{"formula": "SnO2", "sg": "Ama2", "lab value": "SnO2 (P42/mnm): volume = 11.97 Å³/atom (diffraction)", "xc": "PBEsol", "volume [Å³/atom]": 22.3}
{"formula": "ErPtSb", "sg": "P4_2/mmc", "xc": "PET-OMat-S (machine-learned potential)", "volume [Å³/atom]": 24.5}
{"formula": "K2Ti4O9", "sg": "C2/m", "case": "at 8 GPa", "xc": "r2SCAN", "volume [Å³/atom]": 12.1}
{"formula": "C16H4Cl4N4", "sg": "P-1", "case": "at 1.5 GPa", "lab value": "C16H4Cl4N4 (P-1) at ambient pressure: volume = 12.89 Å³/atom (296 K, diffraction)", "xc": "rVV10", "volume [Å³/atom]": 11.5}
{"formula": "Hf3V2C4N", "sg": "R3m", "xc": "MACE-MPA-0 (machine-learned potential)", "volume [Å³/atom]": 11.1}
{"formula": "L12 TiIr3", "sg": "Pm-3m", "case": "at 8 GPa", "lab value": "TiIr3 (Pm-3m) at ambient pressure: volume = 14.21 Å³/atom (diffraction)", "xc": "MS-B86bl", "volume [Å³/atom]": 13.8}
{"formula": "CrTa4NbSi6", "sg": "P2/m", "xc": "PET-OMat-S (machine-learned potential)", "volume [Å³/atom]": 16.6}
{"formula": "Ti2NbGe2", "sg": "P4/mbm", "xc": "r2SCAN", "volume [Å³/atom]": 16.1}
{"formula": "LaSi3", "sg": "Pm-3m", "xc": "LDA", "volume [Å³/atom]": 18.8}
{"formula": "InGa2BP4", "sg": "R3m", "xc": "GFN1-xTB (tight binding)", "volume [Å³/atom]": 20.7}
{"formula": "Ni3Ag2CuSn2", "sg": "Pm", "xc": "r2SCAN", "volume [Å³/atom]": 14.8}
{"formula": "Ca2NiN2", "sg": "C2/m", "lab value": "Ca2NiN2 (I4/mmm): volume = 15.56 Å³/atom (297 K, diffraction)", "xc": "PET-OMAD-S (machine-learned potential)", "volume [Å³/atom]": 14.7}